Co2Cu [I4/mcm] by vdW-DF-C09 → magnetic moment per atom 1.1 Bohr magnetons per atom
V2PBr [Amm2], at 2.5 GPa by vdW-DF → magnetic moment per atom 0.2 Bohr magnetons per atom
Ru2FePb [Fm-3m] by revPBE → magnetic moment per atom 1.1 Bohr magnetons per atom
Fe3RhN [Pm-3m] by HSEsol → magnetic moment per atom 2.0 Bohr magnetons per atom [experiment: net moment = 1.66 μB/atom (from the saturation magnetisation)]